Compound & Symmetry & Case & Theory & Result & expt. \\
\hline
W2GeSiO8 & Pmmm & +6.75% shear strain between [001] and [100] & DFT (PBEsol) & DOS within ~0.4 eV of E_F 0.332 states/eV per atom & - \\
HgS & P63mc & started as P63mc (form 1) & DFT (PBEsol) & cell volume per atom 25.5 Å³/atom & HgS (F-43m): volume 25.05 Å³/atom (diffraction) \\